{"compound": "Ti4ZrN4", "space_group": "I4/m, No. 87", "system": "-3% (001) biaxial strain", "method": "GFN1-xTB (tight binding)", "volume [Å³/atom]": 10.1}
{"compound": "Sc3NiGa3Ge2", "space_group": "P-62m", "method": "SevenNet-0 (machine-learned potential)", "volume [Å³/atom]": 16.9}
{"compound": "La2InCuSi2", "space_group": "P-6m2, No. 187", "method": "vdW-DF-cx", "volume [Å³/atom]": 23.1}
{"compound": "Mo2Ru2CoIrSi6", "space_group": "Fmm2", "method": "BEEF-vdW", "volume [Å³/atom]": 15.4}
{"compound": "Sc2Co", "space_group": "I4/mcm, No. 140", "experimental value": "volume = 19.04 Å³/atom (diffraction)", "method": "DFT-LDA", "volume [Å³/atom]": 17.2}
{"compound": "MgCdHg2Te4", "space_group": "P3m1, No. 156", "method": "r²SCAN+SOC", "volume [Å³/atom]": 34.9}
{"compound": "Ba2Ru", "space_group": "P6_3mc, No. 186", "method": "DFT (PBEsol)", "volume [Å³/atom]": 34.7}
{"compound": "cubic double perovskite strontium aluminum tantalate", "method": "DFT-LDA", "volume [Å³/atom]": 11.5}
{"compound": "Mo6As5P", "space_group": "P-62m, No. 189", "method": "SCAN", "volume [Å³/atom]": 15.6}
{"compound": "Na4Zr2Se3S3", "space_group": "Cm, No. 8", "method": "DFT (PBEsol)", "volume [Å³/atom]": 23.1}
{"compound": "10H-carborundum", "space_group": "P3m1, No. 156", "experimental value": "volume = 10.34 Å³/atom (diffraction)", "method": "DFT-LDA", "volume [Å³/atom]": 10.1}
{"compound": "3R-ScCuO2", "experimental value": "volume = 12.75 Å³/atom (diffraction)", "method": "vdW-DF-cx", "volume [Å³/atom]": 12.7}
{"compound": "LuZnAsO", "space_group": "P4/nmm, No. 129", "method": "PET-MAD-S 1.6 (machine-learned potential)", "volume [Å³/atom]": 16.5}
{"compound": "Zr2In", "space_group": "P6_3/mmc, No. 194", "method": "r2SCAN meta-GGA", "volume [Å³/atom]": 22.4}
{"compound": "VSn3", "space_group": "I4/mmm, No. 139", "method": "r²SCAN+D3(BJ)-ATM", "volume [Å³/atom]": 22.8}
{"compound": "AlSiS", "space_group": "R-3m, No. 166", "system": "pressurized to 1 GPa", "method": "rev-vdW-DF2", "volume [Å³/atom]": 21.0}
{"compound": "K3YNb2O8", "space_group": "P-3m1, No. 164", "method": "r²SCAN+D3(BJ)", "volume [Å³/atom]": 17.2}
{"compound": "Mg3Zn2Se5", "space_group": "R-3m, No. 166", "method": "HSE06 hybrid DFT", "volume [Å³/atom]": 19.8}
{"compound": "BaTiRhP2", "space_group": "F222, No. 22", "method": "r²SCAN-L", "volume [Å³/atom]": 20.8}
{"compound": "BeCu2Cl4", "space_group": "I-42m", "system": "at 4 GPa", "method": "r²SCAN+rVV10", "volume [Å³/atom]": 17.7}
{"compound": "Ca3Zn3Bi2SbH3", "space_group": "R3", "method": "DFT (PBEsol)", "volume [Å³/atom]": 19.6}
{"compound": "LiZrRuSb", "space_group": "F-43m, No. 216", "method": "r2SCAN meta-GGA", "volume [Å³/atom]": 16.5}
{"compound": "RbBa2TaO5", "space_group": "Immm, No. 71", "method": "DFT (PBEsol)", "volume [Å³/atom]": 17.4}
{"compound": "Nb2Ta", "space_group": "C2/m", "method": "MACE-MPA-0 (machine-learned potential)", "volume [Å³/atom]": 18.3}
{"compound": "caesium triiodide", "space_group": "R-3m, No. 166", "experimental value": "CsI3 (Pnma): volume = 47.45 Å³/atom (diffraction)", "method": "DFT (PBEsol)", "volume [Å³/atom]": 45.2}
{"compound": "Cd2Sn2BiAs3", "space_group": "C2, No. 5", "method": "PET-OMat-S+D3(BJ) (machine-learned potential)", "volume [Å³/atom]": 30.5}
{"compound": "Hf6N2O", "space_group": "P-31m", "method": "HSE06 hybrid DFT", "volume [Å³/atom]": 15.3}
{"compound": "Rb2Na2HgAs2", "space_group": "R-3m, No. 166", "method": "PBEsol+SOC", "volume [Å³/atom]": 34.8}
{"compound": "Nb5Ga", "space_group": "P2/m, No. 10", "method": "HSE06 hybrid DFT", "volume [Å³/atom]": 17.3}
{"compound": "Ga3AlP2N2", "space_group": "Pmm2, No. 25", "method": "DFT (PBEsol)", "volume [Å³/atom]": 15.2}
{"compound": "Hf2Ru", "space_group": "P4/mmm, No. 123", "method": "r2SCAN meta-GGA", "volume [Å³/atom]": 18.6}
{"compound": "TaNSe", "space_group": "C2/m, No. 12", "method": "DFT (PBEsol)", "volume [Å³/atom]": 19.3}